Computed values

compound & space group & method & result & experiment \\
\hline
hexagonal ScCd$_3$ intermetallic & P6$_3$/mmc & DFT-r2SCAN & plasma energy ħω_p along a 4.4 eV; ω$_p$ (E ∥ c) 4.5 eV & - \\
trigonal Ni$_2$In$_3$ intermetallic & P-3m1 & DFT-r2SCAN & plasma energy ħω_p along a 5.5 eV; ω$_p$ (E ∥ c) 4.3 eV & - \\
hexagonal tungsten nickel phosphide (WNiP$_2$) & P6$_3$/mmc & DFT-r2SCAN & intraband plasma frequency Ω$_p$ 3.5 eV; ⟨v_F²⟩^(1/2) 0.52 ×10⁶ m/s; logarithmic moment ω$_{ln}$ of the Eliashberg function 18 meV; coupling-weighted RMS phonon energy 25 meV; product λ⟨ω²⟩ of electron-phonon coupling strength and mean-square phonon energy 180 meV²; λ-weighted median phonon energy 14 meV & - \\
L21 ScNi$_2$Ga & - & DFT-r2SCAN & intraband plasma frequency Ω$_p$ 5.4 eV; ⟨v_F²⟩^(1/2) 0.51 ×10⁶ m/s; density of states at the Fermi level for both spins 0.58 per eV per atom; dimensionless electron–phonon coupling (EPC) strength λ 0.45; transport e-ph coupling strength (λ$_{tr}$) 0.51; phonon energy ħω where cumulative λ$_{tr}$(ω) reaches λ$_{tr}$/2 12 meV & - \\
orthorhombic calcium indium nitride (Ca$_2$InN) & Cmcm & DFT-r2SCAN & intraband plasma frequency Ω$_p$ 2.8 eV; ⟨v_F²⟩^(1/2) 0.48 ×10⁶ m/s; logarithmic moment ω$_{ln}$ of the Eliashberg function 6.0 meV; coupling-weighted RMS phonon energy 12 meV; product λ⟨ω²⟩ of electron-phonon coupling strength and mean-square phonon energy 130 meV²; λ-weighted median phonon energy 4.8 meV & - \\
hexagonal calcium gold indium germanide (Ca$_3$AuIn$_3$Ge$_2$) & P-62m & DFT-r2SCAN & plasma energy ħω_p along a 2.9 eV; ω$_p$ (E ∥ c) 3.0 eV & - \\
orthorhombic lanthanum platinum silicide (LaPtSi$_2$) & Cmcm & PBEsol with spin–orbit coupling & intraband plasma frequency Ω$_p$ 4.2 eV; ⟨v_F²⟩^(1/2) 0.59 ×10⁶ m/s; density of states at the Fermi level for both spins 0.36 per eV per atom; dimensionless electron–phonon coupling (EPC) strength λ 0.37; transport e-ph coupling strength (λ$_{tr}$) 0.36; phonon energy ħω where cumulative λ$_{tr}$(ω) reaches λ$_{tr}$/2 20 meV & - \\
hexagonal close-packed titanium & - & DFT-r2SCAN & intraband plasma frequency Ω$_p$ 3.9 eV; ⟨v_F²⟩^(1/2) 0.36 ×10⁶ m/s; density of states at the Fermi level for both spins 0.78 per eV per atom; dimensionless electron–phonon coupling (EPC) strength λ 0.56; transport e-ph coupling strength (λ$_{tr}$) 0.64; phonon energy ħω where cumulative λ$_{tr}$(ω) reaches λ$_{tr}$/2 15 meV & plasma energy = 2.52 eV (Drude fit by eye to infrared optical constants), electron–phonon coupling constant = 0.38 (hcp) \\
BaNb4O6 & P4/mmm & DFT-r2SCAN & plasma energy ħω_p along a 3.5 eV; ω$_p$ (E ∥ c) 2.9 eV & - \\
orthorhombic YRhAl intermetallic & Pnma & DFT-r2SCAN & intraband plasma frequency Ω$_p$ 3.7 eV; ⟨v_F²⟩^(1/2) 0.41 ×10⁶ m/s; density of states at the Fermi level for both spins 0.60 per eV per atom; dimensionless electron–phonon coupling (EPC) strength λ 0.54; transport e-ph coupling strength (λ$_{tr}$) 0.54; phonon energy ħω where cumulative λ$_{tr}$(ω) reaches λ$_{tr}$/2 14 meV & - \\
trigonal Hf$_3$C$_2$N & P-3m1 & DFT-r2SCAN & intraband plasma frequency Ω$_p$ 5.5 eV; ⟨v_F²⟩^(1/2) 0.98 ×10⁶ m/s; density of states at the Fermi level for both spins 0.15 per eV per atom; dimensionless electron–phonon coupling (EPC) strength λ 0.29; transport e-ph coupling strength (λ$_{tr}$) 0.34; phonon energy ħω where cumulative λ$_{tr}$(ω) reaches λ$_{tr}$/2 26 meV & - \\
tetragonal LaIr$_2$GeSi & I4mm & PBEsol with spin–orbit coupling & intraband plasma frequency Ω$_p$ 3.8 eV; ⟨v_F²⟩^(1/2) 0.51 ×10⁶ m/s; density of states at the Fermi level for both spins 0.39 per eV per atom; dimensionless electron–phonon coupling (EPC) strength λ 0.30; transport e-ph coupling strength (λ$_{tr}$) 0.30; phonon energy ħω where cumulative λ$_{tr}$(ω) reaches λ$_{tr}$/2 14 meV & - \\